Computed values

Crystal  Space group  Case  Functional  Calculated E<sub>gap</sub> [eV]  lab value
bilayer nickelate La-326  -  +1.2% (001) biaxial strain  GGA-PBEsol  0.00  -
K<sub>2</sub>CuAgHf<sub>2</sub>Se<sub>6</sub>  Amm2  fixed K<sub>2</sub>CuAgHf<sub>2</sub>S<sub>6</sub> cell  r²SCAN  0.46  -
Ba<sub>2</sub>Sc<sub>2</sub>O<sub>5</sub>  Pbam  at a pressure of 2 GPa  GGA-PBEsol  2.80  -
Pt<sub>3</sub>PdGe<sub>4</sub>  Pm  fixed Pt<sub>3</sub>NiGe<sub>4</sub> cell  OFR2  0.00  -
ordered Zr<sub>0.5</sub>Ti<sub>0.5</sub>O<sub>2</sub>  P2/c  (010) plane strained biaxially by -3%, remaining dimensions unchanged  mBJ  4.05  unstrained Zr0.5Ti0.5O2 (alloy, Pbcn): band gap 3.65 eV (diffuse reflectance at room temperature)
Mg3ZnHg2S4Se2  P1  -  GW (G0W0@r2SCAN)  2.80  -
V<sub>5</sub>MnOs<sub>4</sub>  P4/mmm  -  HSE  0.00  -
LuAl<sub>2</sub>  P6/mmm  -  HSE  0.00  LuAl2 (C15 (Cu2Mg type), Fd-3m): band gap 0 eV (a metal, no gap)
tin(II) chloride  Pnma  fixed SnBr<sub>2</sub> cell  r²SCAN  3.12  unstrained SnCl2 (Pnma): band gap 3.9 eV
CuMo<sub>8</sub>  I4/mmm  +0.5% strain applied along the [110] axis  HSE  0.00  -
Ca<sub>3</sub>Al<sub>3</sub>Sn<sub>2</sub>VO<sub>14</sub>  P321  -  r²SCAN  2.07  -
21H-carborundum  -  -1% (0001) biaxial strain  HSE  2.44  unstrained SiC (hexagonal, P63mc): band gap 3.26 eV